{"compound": "Al3Co2Zn (110)", "space_group": "#123", "system": "8.1 Å film", "method": "r2SCAN+rVV10", "N(E) within ~0.2 eV of E_F [states/eV per atom]": 0.321, "spin polarisation in the vicinity of the Fermi level [%]": 27.70, "maximum local spin moment [μ_B]": 1.218}
{"compound": "AlCuNi2", "space_group": "#119", "method": "LDA", "N(E) within ~0.2 eV of E_F [states/eV per atom]": 0.513, "avg. Fermi velocity v_F [10⁵ m/s]": 4.759}
{"compound": "Ba3AuAg3", "system": "(100) film, about 11 Å thick (on the ordered crystal's own axes), with Cd for the outermost Ag", "method": "optPBE-vdW", "N(E) within ~0.2 eV of E_F [states/eV per atom]": 0.690}
{"compound": "CNNb2 (11-20)", "space_group": "#156", "system": "6.2 Å film", "method": "HSE06", "N(E) within ~0.2 eV of E_F [states/eV per atom]": 0.371}
{"compound": "VRh3", "space_group": "P63/mmc", "method": "HSE12", "N(E) within ~0.2 eV of E_F [states/eV per atom]": 0.424}
{"compound": "Ru3Co2", "space_group": "P-3m1", "system": "(10-10) surface, 6.8 Å film", "method": "r2SCAN", "N(E) within ~0.2 eV of E_F [states/eV per atom]": 1.109, "spin polarisation in the vicinity of the Fermi level [%]": -8.76, "maximum local spin moment [μ_B]": 2.069}
{"compound": "Ag2AlCu3", "system": "(001)-cut slab, about 13 Å thick (on the ordered crystal's own axes), with Co for the outermost Ag", "method": "PBEsol", "N(E) within ~0.2 eV of E_F [states/eV per atom]": 0.693, "spin polarisation in the vicinity of the Fermi level [%]": -47.54, "maximum local spin moment [μ_B]": 1.499}
{"compound": "FeO2Pt (11-20)", "space_group": "#166", "system": "6.9 Å film", "method": "r2SCAN", "remark": "doubtful", "N(E) within ~0.2 eV of E_F [states/eV per atom]": 0.473}
{"compound": "Au3Rh2Zn4 (0001)", "space_group": "#164", "system": "8.2 Å film", "method": "HSE06", "N(E) within ~0.2 eV of E_F [states/eV per atom]": 0.386}
{"compound": "Ni7Pt3 (110)", "space_group": "#25", "system": "8.4 Å film", "method": "HISS", "remark": "doubtful: the cells may be in different spin or electronic states, so their differences needn't come from the stated change", "N(E) within ~0.2 eV of E_F [states/eV per atom]": 0.206, "spin polarisation in the vicinity of the Fermi level [%]": 3.20, "maximum local spin moment [μ_B]": 1.486}
{"compound": "Al5Cu4Ni", "space_group": "#123", "method": "mBEEF", "N(E) within ~0.2 eV of E_F [states/eV per atom]": 0.216}
{"compound": "CrRh5", "space_group": "#189", "method": "LDA+SOC", "N(E) within ~0.2 eV of E_F [states/eV per atom]": 1.166}
{"compound": "Ni9Ti2Zr (0001)", "space_group": "#166", "system": "18.7 Å film", "method": "HSE06", "N(E) within ~0.2 eV of E_F [states/eV per atom]": 0.130}
{"compound": "BiInN2Ti4 (11-20)", "space_group": "#187", "system": "6.4 Å film", "method": "HSE06", "N(E) within ~0.2 eV of E_F [states/eV per atom]": 0.417}
{"compound": "MgPtIn", "space_group": "I4mm", "system": "(100) surface, 5.2 Å film", "method": "PBEsol", "N(E) within ~0.2 eV of E_F [states/eV per atom]": 0.420}
{"compound": "AgAlCaY (110)", "space_group": "#216", "system": "7.7 Å film", "method": "PBEsol", "N(E) within ~0.2 eV of E_F [states/eV per atom]": 0.829}
{"compound": "Ni6SbTe2", "space_group": "#107", "method": "HSE12", "N(E) within ~0.2 eV of E_F [states/eV per atom]": 0.314}
{"compound": "CSi3Sn2 (010)", "space_group": "#8", "system": "5.8 Å film", "method": "r2SCAN", "N(E) within ~0.2 eV of E_F [states/eV per atom]": 0.336}
{"compound": "As2IrLaRh (100)", "space_group": "#129", "system": "6.5 Å film", "method": "HSE06", "N(E) within ~0.2 eV of E_F [states/eV per atom]": 0.420}
{"compound": "S4SnW", "space_group": "#8", "system": "isolated sheet, 1 layer", "method": "r2SCAN+rVV10", "N(E) within ~0.2 eV of E_F [states/eV per atom]": 0.273}
{"compound": "L12 Pb3U", "method": "PBEsol+SOC", "remark": "not the ground state; doubtful", "N(E) within ~0.2 eV of E_F [states/eV per atom]": 1.607, "maximum local spin moment [μ_B]": 1.688, "max. abs. orbital moment on a single atom [μ_B]": 2.940, "measured": "ordered moment = 1.7 μB (polycrystal, for U, 4.2 K, powder neutron diffraction)"}
{"compound": "Ir4Pt5 (110)", "space_group": "#139", "system": "11.7 Å film", "method": "r2SCAN+SOC", "N(E) within ~0.2 eV of E_F [states/eV per atom]": 1.379}
{"compound": "TiNi2Cu", "space_group": "P4/mmm", "system": "(110) surface, 8.6 Å film", "method": "HSE06", "N(E) within ~0.2 eV of E_F [states/eV per atom]": 0.372}
{"compound": "Ag2BaIn2", "space_group": "#129", "method": "vdW-DF3-opt1", "N(E) within ~0.2 eV of E_F [states/eV per atom]": 0.677}
{"compound": "IrSiY2", "space_group": "#38", "method": "TASK", "N(E) within ~0.2 eV of E_F [states/eV per atom]": 0.546, "avg. Fermi velocity v_F [10⁵ m/s]": 3.707}
{"compound": "Al2B2Ru3 (100)", "space_group": "#65", "system": "7.6 Å film", "method": "vdW-DF3-opt2", "N(E) within ~0.2 eV of E_F [states/eV per atom]": 0.538}
{"compound": "FeHf4 (100)", "space_group": "#87", "system": "7.7 Å film", "method": "HSE06", "N(E) within ~0.2 eV of E_F [states/eV per atom]": 0.670, "spin polarisation in the vicinity of the Fermi level [%]": 25.90, "maximum local spin moment [μ_B]": 2.039}
{"compound": "ordered Ba0.5Sr0.5 (10-10)", "space_group": "#164", "system": "11.0 Å film", "method": "WC", "remark": "doubtful", "N(E) within ~0.2 eV of E_F [states/eV per atom]": 1.891}
{"compound": "ZrIn2Ga", "space_group": "I4/mmm", "method": "PBEsol", "N(E) within ~0.2 eV of E_F [states/eV per atom]": 0.299, "avg. Fermi velocity v_F [10⁵ m/s]": 7.256, "modulus of rigidity (Hill average) [GPa]": 63.56, "Young's modulus (Voigt–Reuss–Hill average) [GPa]": 156.1, "stiffness matrix element C11 [GPa]": 162.2, "stiffness matrix element C12 [GPa]": 90.17}
{"compound": "Ta2Ru", "space_group": "P4/mmm", "system": "(110) surface, 6.7 Å film", "method": "PBEsol", "remark": "doubtful", "N(E) within ~0.2 eV of E_F [states/eV per atom]": 1.018}
{"compound": "Co3Sc2Zr (101)", "space_group": "#123", "system": "11.8 Å film", "method": "PBEsol", "N(E) within ~0.2 eV of E_F [states/eV per atom]": 0.739, "spin polarisation in the vicinity of the Fermi level [%]": 5.73, "maximum local spin moment [μ_B]": 0.585}
{"compound": "SrCoRuGe2", "space_group": "I-4m2", "system": "(100) surface, 4.1 Å film", "method": "r2SCAN", "N(E) within ~0.2 eV of E_F [states/eV per atom]": 0.482, "spin polarisation in the vicinity of the Fermi level [%]": 8.34, "maximum local spin moment [μ_B]": 1.802}